crystal & space group & system & method & remark & result & measured \\
\hline
VPt2S6 & No. 148 & alternating spin-up and spin-down (10-11) planes & rVV10 & - & net moment 0.00 μB/atom & - \\
Sr2CaGa2P4 & No. 1 & - & r2SCAN0 & - & calculated smallest direct gap 2.673 eV & - \\
wurtzite BeO & No. 186 & +5.4% shear deformation between [11-20] and [1-100] & DSH & - & calculated smallest direct gap 11.34 eV & unstrained BeO (wurtzite, P63mc): band gap = 10.6 eV \\
Ag2CdPbO4 & No. 10 & - & MACE-MPA-0 (machine-learned potential) & without LO-TO splitting & top optical phonon 407 cm-1 & - \\
CaMnO2 & No. 123 & - & SCAN & not the ground state & calculated band gap 0.00 eV & - \\
Ni2GaS3 & Cc & - & WC & - & density of states within about 0.4 eV of the Fermi level 0.790 states/eV per atom & - \\
Nb3B2 & No. 127 & - & PET-MAD-S 1.6 (machine-learned potential) & - & volume 12.7 Å³/atom & - \\
Zr3Ru2Pt & P4/mmm & +2% biaxial strain in the (001) plane & DFT (PBEsol) & - & volume 17.5 Å³/atom & - \\